Simulation summary

DFT-PBEsol predicts that the (10-10) surface of ScNiAl in P-62m (11.8 Å film) (remark: doubtful) has a DOS within ~0.2 eV of EF of 0.863 states/eV per atom.
MACE-MPA-0+D3(BJ) (machine-learned potential) predicts that AlGaIn3Sb5 in Imm2 has a polycrystalline shear modulus in the Voigt-Reuss-Hill approximation of 19.90 GPa, a Hill-averaged Young's modulus of 52.60 GPa, a ν (Hill average) of 0.322, a Vickers hardness (empirical model) of 3.004 GPa, a polycrystalline longitudinal sound velocity of 3.740 km s⁻¹ and a transverse wave speed cT in a polycrystalline solid of 1.917 km s⁻¹.
DSH gives a neutral Cu vacancy in CuAsO4 in C2/c (36-atom cell) (remark: doubtful: the cells may be in different spin or electronic states, so their differences needn't come from the stated change) a calculated largest energy gap near the Fermi level of 1.624 eV and a calculated E_LUMO − E_HOMO of 0.960 eV.
DFT-r2SCAN gives GaScMg in Pnma a ΔEf of -0.5 eV/atom.
DFT (LDA) gives Al2GaN2P in P1 a calculated E_LUMO − E_HOMO of 0.000 eV.
BEEF-vdW gives IrV3Ti2 in R-3m a mean atomic volume of 15 Å³/atom.
DD-RSH-CAM gives an Ir_Sn center (6-fold site) in Sn3O4 in P21/c (on 1 of 12 sublattice sites) (remark: doubtful) a calculated largest energy gap near the Fermi level of 2.111 eV. When Sn3O4 (P21/c) is measured, the band gap is 2.46 eV (powder, nanostructure, UV-vis diffuse reflectance).
DFT-PBEsol gives Cu3RuY4 in P4/mmm an elastic modulus C33 of 127.6 GPa, an elastic modulus C44 of 40.63 GPa, a ν (Hill average) of 0.302, a polycrystalline longitudinal sound velocity of 4.522 km s⁻¹, a transverse wave speed cT in a polycrystalline solid of 2.410 km s⁻¹ and a Debye characteristic temperature from elastic data of 296.3 K.
r2SCAN+D4 gives the (010) surface plane of Hg3S2Se in Cmc21 (10.9 Å thin film) a surface energy per unit area of 0.3 J/m².
DFT-r2SCAN predicts that a neutral V_Hf center in AlCo2Hf in Fm-3m (32-atom cell, μi = μi(pure element)) has a formation enthalpy of 5.3 eV.
DFT-HSE06 gives PbSr4Te5 in I4/mmm a calculated band gap of 1.9 eV.
DFT-r2SCAN predicts that an In_Cd center in CdMgSe2 in Pmc21 (on 1 of 8 sublattice sites) has an energy of substitution of 1.2 eV.